RbHS (space group Cmcm) (pressure: 4.5 GPa) was studied in DFT-PBEsol, where its static permittivity equals 7.9.
Within DFT (r2SCAN), thortveitite (Sc2Si2O7) (space group C2/m) (-1.2% biaxial strain in the (001) plane) is found to have a static permittivity of 9.6.
Within DFT-PBEsol, 10H-SiC (space group P3m1) (ε_biax = -0.5% in the (10-10) plane) is found to have a static permittivity of 10.6. In the lab, unstrained SiC (phase not stated) shows a static permittivity of 9.5.
Pb3O4 (space group Pbam) was studied in DFT-PBEsol, where its static permittivity equals 26.7. In experiments on Pb3O4 (P42/mbc), the static permittivity is 17.8.
Cs4Li4PoTe3 (space group I4mm) was studied in DFT (r2SCAN), where its static permittivity equals 8.5.
Within DFT-PBEsol, Ba2La2O2S3 (space group C2/m) (on the lattice of Sr2La2O2S3) is found to have a static permittivity of 13.4.
AgGaSe2O8 (space group C2/m) (-3% (001) biaxial strain, out-of-plane dimension fixed) was studied in DFT (r2SCAN), where its static permittivity equals 8.4.
Mg2SnSiN4 (space group I-4) was studied in DFT-PBEsol, where its static permittivity equals 9.5.
LiYSe2 (space group P-3m1) was studied in DFT-PBEsol, where its static permittivity equals 19.3.
Within DFT (r2SCAN), CuNbO3 (space group C2/m) (ε_biax = -3% in the (100) plane) (remark: doubtful) is found to have a static permittivity of 19.7.
Within DFT (LDA), zircon-type ScVO4 (space group I41/amd) (at 6 GPa) is found to have a static permittivity of 14.7.
chalcopyrite MgGeP2 was studied in DFT-PBEsol (remark: doubtful), where its static permittivity equals 12.1.
Within DFT-PBEsol, MgCdZnO3 (space group R3m) (remark: doubtful) is found to have a static permittivity of 9.8.
SrCaMo2O8 (space group I-4) was studied in r²SCAN+D3(BJ)-ATM, where its static permittivity equals 10.3.
In6WO12 (space group R-3) (+3% (0001) biaxial strain, out-of-plane dimension fixed) was studied in DFT (r2SCAN), where its static permittivity equals 91.9.
Within DFT (r2SCAN), Cs2CaH2F2 (space group I4/mmm) (at 4 GPa) is found to have a static permittivity of 6.8.
Within DFT-PBEsol, Ca4AsS2Cl (space group I4/mmm) (remark: doubtful) is found to have a static permittivity of 13.2.
Within DFT (r2SCAN), Y2CN2O2 (space group P-3m1) (on the lattice of Lu2CN2O2) is found to have a static permittivity of 9.8.
Ca2SnTe3 (space group Immm) was studied in DFT-PBEsol (remark: doubtful), where its static permittivity equals 39.1.
KCaScF6 (space group P-6) was studied in DFT (r2SCAN), where its static permittivity equals 11.9.
Within r²SCAN+D3(BJ)-ATM, Ag2CuTaTe4 (space group P-42m) (at 6 GPa) is found to have a static permittivity of 10.0.
Within DFT-PBEsol, Ba2LaNbO6 (space group I4/m) is found to have a static permittivity of 59.3. Experiment gives Ba2LaNbO6 (C2/m) a static permittivity of 45 (Hakki-Coleman resonator).
RbKAs2F8 (space group C2) was studied in DFT (r2SCAN), where its static permittivity equals 6.1.
chalcopyrite AgAlS2 was studied in DFT (r2SCAN), where its static permittivity equals 7.6.